marcasite-type ruthenium diarsenide, uniaxial strain ε = +2% along [001]
functional: PET-OMat-S+D3(BJ) (machine-learned potential)
volume: 17 Å³ per atom
measured: unstrained RuAs2 (Pnnm): volume 16.61 Å³/atom (diffraction)

In2Al2PN3 in P3m1
functional: TASK
theoretical band gap: 0.0 eV

NiZnMg2 in P4/mmm, #123
functional: DFT-PBEsol
lowest optical phonon at the zone centre (negative if imaginary): 40.22 cm⁻¹

rock-salt titanium(III) nitride, ε_biax = +2% in the (111) plane
functional: DFT-r2SCAN
lowest optical phonon at the zone centre (negative if imaginary): 486.9 cm⁻¹